| crystal | symmetry | case | functional | remark | result | expt. |
|---|---|---|---|---|---|---|
| Al5N3As2 | Cm | - | DFT (r2SCAN) | - | energy of formation -0.91 eV per atom | - |
| monoclinic HfO$_{2}$ | P2$_{1}$/c | - | WC | - | volume 11.4 Å³ per atom | volume 11.53 Å³/atom (diffraction) |
| NbO | Pm-3m | +1% uniaxial strain parallel to [111] | DFT-PBEsol | - | volume 12.3 Å³ per atom | unstrained NbO (Pm-3m): volume 12.44 Å³/atom (diffraction) |
| SrZn2P | I-4m2 | on the lattice of SrAu2P | hybrid DFT (HSE06) | - | density of states within about 0.2 eV of the Fermi level 0.302 states/eV per atom; mean Fermi velocity 6.546 10⁵ m/s | - |
| ZrSc$_{2}$Al | P4/mmm | constrained to the MgSc$_{2}$Zr lattice | hybrid DFT (HSE06) | - | density of states within about 0.2 eV of the Fermi level 0.692 states/eV per atom; mean Fermi velocity 3.166 10⁵ m/s | - |
| B3 BeSe | - | biaxially strained by +1.5% in the (001) plane | hybrid DFT (HSE06) | - | computed smallest direct gap 5.135 eV | unstrained BeSe (zincblende, F-43m): smallest direct gap 5.5 eV (direct gap at zone centre) |
| Ir2ZnAl | Fm-3m | - | HSEsol | - | volume 13.1 Å³ per atom | - |
| Cu$_{3}$MoTi$_{4}$ | P4mm | - | revTPSS | - | computed band gap 0.00 eV | - |
| Hf2TaMo3 | P4mm | - | TM | - | energy of formation -0.08 eV per atom | - |
| γ-Ni$_{2}$SiO$_{4}$ | - | biaxially strained by +1.5% in the (111) plane | TPSS | - | net moment 0.57 μB per atom | - |
| Zn$_{2}$AgTi | Fm-3m | - | mBEEF | - | density of states within about 0.2 eV of the Fermi level 0.595 states/eV per atom; mean Fermi velocity 3.513 10⁵ m/s | - |
| Mg6CdZn | I4/mmm | - | optB88-vdW | - | density of states within about 0.2 eV of the Fermi level 0.360 states/eV per atom | - |
| La2InSn | P4/mmm | - | hybrid DFT (HSE06) | - | volume 30.6 Å³ per atom | - |
| CdPb$_{2}$S$_{2}$Se | P-3m1 | at a pressure of 3 GPa | PET-OMat-S (machine-learned potential) | - | volume 24.5 Å³ per atom | - |
| AlHBr | Immm | - | DFT (r2SCAN) | doubtful: it relaxed to a cell whose proportions differ from the given one's by over 8% | computed smallest direct gap 1.738 eV | - |
| ordered Be$_{2}$ZnS$_{1.5}$Se$_{1.5}$ | P3m1 | - | DFT-PBEsol | - | computed smallest direct gap 2.471 eV | - |
| Mg$_{2}$GeO$_{4}$ | Imma | - | r²SCAN+D3(BJ)-ATM | - | mean electron mass 0.34 electron masses | - |
| Cu2InCoSe4 | I-42m | - | DFT (r2SCAN) | - | energy of formation -0.42 eV per atom | - |
| Al$_{3}$NPAs | Imm2 | at a pressure of 10 GPa | hybrid DFT (HSE06) | - | computed band gap 1.43 eV | - |
| ScClI2 | Cm | - | r²SCAN+D3(BJ) | - | volume 41.8 Å³ per atom | - |
| K2ZnGeCl6 | R3, rhombohedral | - | hybrid DFT (HSE06) | - | lowest optical phonon at the zone centre (negative if imaginary) 31.87 cm⁻¹ | - |
| Ca2MgTeO6 | C2/m | - | hybrid DFT (HSE06) | - | computed band gap 5.02 eV | - |
| NiCu4Sn | F-43m | - | DFT-PBEsol | - | lowest optical phonon at the zone centre (negative if imaginary) 27.92 cm⁻¹ | - |
| RhMoTa$_{6}$ | Cmmm | constrained to the V$_{6}$MoRh lattice | HISS | - | density of states within about 0.2 eV of the Fermi level 0.335 states/eV per atom | - |